Calculated properties

TaSiCSn (Pmn21) / MACE-MPA-0 (machine-learned potential) (remark: doubtful: it relaxed to a cell whose proportions differ from the given one's by over 8%) / formation enthalpy 0.20 eV per atom
Ga2AlN3 (P3m1) / RPBE+D3(BJ) / computed Eg^dir 2.434 eV [experimental value: Ga2AlN3 (alloy, P63mc): band gap 4.09 eV (film, photoluminescence peak)]